Compound  Symmetry  experiment  Functional  Result
rhombohedral B6Ba2MgO12  R-3, No. 148  -  HSE06  computed minimum direct band gap 7.41 eV; ρ 3.78 g/cm^3; ΔE vs. competing phases 9 meV atom⁻¹
Mg2TeS  I-42d  -  HSE06  computed minimum direct band gap 3.40 eV
tetragonal CaGa2Te4  I422, No. 97  -  HSE06  computed minimum direct band gap 1.12 eV; computed band gap in the presence of spin-orbit coupling 0.58 eV
Na2Zn2S3  C2/c  band gap 3.6 eV (powder, diffuse reflectance)  HSE06  computed minimum direct band gap 3.40 eV
rhombohedral La4O9Sr3  R3, No. 146  -  HSE06  computed minimum direct band gap 4.58 eV; computed band gap in the presence of spin-orbit coupling 4.54 eV; ρ 5.40 g/cm^3; ΔE vs. competing phases 110 meV atom⁻¹
trigonal AlGeO3  P-31m, No. 162  -  HSE06  computed minimum direct band gap 4.99 eV; computed band gap in the presence of spin-orbit coupling 4.99 eV
MgHf(BO3)2  R-3  -  HSE06  computed minimum direct band gap 6.97 eV; computed band gap in the presence of spin-orbit coupling 6.79 eV
SnVO4  Cmmm  -  HSE06  computed minimum direct band gap 2.90 eV; ρ 5.98 g/cm^3; ΔE vs. competing phases 34 meV atom⁻¹
triclinic NaGdF4 (sodium gadolinium tetrafluoride)  P1, No. 1  -  HSE06  computed minimum direct band gap 9.53 eV; computed band gap in the presence of spin-orbit coupling 9.27 eV
tetragonal Cl5Cs2In  P4/mmm, No. 123  -  HSE06  computed minimum direct band gap 4.24 eV; computed band gap in the presence of spin-orbit coupling 4.22 eV
hexagonal Ba3O9SrTa2  P63/m, No. 176  -  HSE06  computed minimum direct band gap 5.75 eV
red zinc diphosphide  -  smallest direct gap 2.46 eV (at an unstated temperature)  HSE06  computed minimum direct band gap 2.27 eV
In6S7  P21/m  band gap 0.64 eV (single crystal, electrical conductivity and Hall coefficient against temperature)  r2SCAN+rVV10  computed minimum direct band gap 0.32 eV
rhombohedral In2MgO6Sn  R3, No. 146  -  r2SCAN  computed minimum direct band gap 2.56 eV
monoclinic O5Pb3Ti  P21, No. 4  -  HSEsol  computed minimum direct band gap 3.71 eV; computed band gap in the presence of spin-orbit coupling 3.28 eV; ρ 7.87 g/cm^3; ΔE vs. competing phases 41 meV atom⁻¹
hexagonal GeSb4Te7  P-3m1  GeSb4Te7 (amorphous): optical gap 0.5 eV (film, optical transmission)  r2SCAN  computed minimum direct band gap 0.58 eV; computed band gap in the presence of spin-orbit coupling 0.18 eV
orthorhombic YSe2 (yttrium diselenide)  Immm, No. 71  -  HSE06  computed minimum direct band gap 1.49 eV; computed band gap in the presence of spin-orbit coupling 0.88 eV
orthorhombic BaMn2O4  Pbcm, No. 57  -  HSE06  computed minimum direct band gap 4.02 eV
orthorhombic AlCsO4Si  Pnma, No. 62  -  HSE06  computed minimum direct band gap 6.30 eV; computed band gap in the presence of spin-orbit coupling 6.30 eV
γ-copper monobromide  F-43m, No. 216  band gap 3.0 eV (zincblende, direct, approximate), band gap 2.94 eV (298 K), density 5.26 g/cm³ (γ, X-ray density)  HSE06+D3  computed minimum direct band gap 2.22 eV; computed band gap in the presence of spin-orbit coupling 2.16 eV; ρ 5.36 g/cm^3; ΔE vs. competing phases -85 meV atom⁻¹
hexagonal LaMg2P3Zn  P63/mmc, No. 194  -  HSE06  computed minimum direct band gap 2.02 eV; computed band gap in the presence of spin-orbit coupling 1.08 eV
orthorhombic BeGeN2  C222, No. 21  BeGeN2 (Pmc21): band gap 4.9 eV (powder, diffuse reflectance)  HSE06  computed minimum direct band gap 4.46 eV
β-bismuth orthoniobate  -  optical gap 3.36 eV (at an unstated temperature, by diffuse reflectance, on a polycrystal), band gap 3.36 eV (powder, diffuse reflectance)  HSE06  computed minimum direct band gap 3.83 eV; computed band gap in the presence of spin-orbit coupling 3.66 eV
monoclinic Ba2N3Ta  C2/c, No. 15  -  HSE06  computed minimum direct band gap 2.99 eV